compound; space group; expt.; method; modulus of rigidity [GPa]; elastic modulus (E) [GPa]
Y4Ni2Zn3 intermetallic; Cmmm; -; DFT-r2SCAN; 37; 95
Ba3CrO6 (barium chromium oxide); Cmc21; -; DFT-r2SCAN; 16; 41
Zr2Co2In; P4/mbm; -; DFT-r2SCAN; 61; 157
SrV2O5 (strontium vanadium oxide); Pmmn; -; r2SCAN+U+rVV10; 46; 113
Ti2AlC MAX phase; P63/mmc; shear modulus = 118 GPa (polycrystal, ultrasonic speeds of sound), Young's modulus = 277.6 GPa (polycrystal, 298 K, resonant ultrasound spectroscopy); DFT-r2SCAN; 124; 290
half-Heusler ZrPdSn; -; -; r2SCAN+rVV10; 63; 164
CaBePH; P3m1; -; DFT-r2SCAN; 62; 145
Ca2FeAlO5; Ima2; Young's modulus = 125 GPa; r2SCAN+U; 74; 189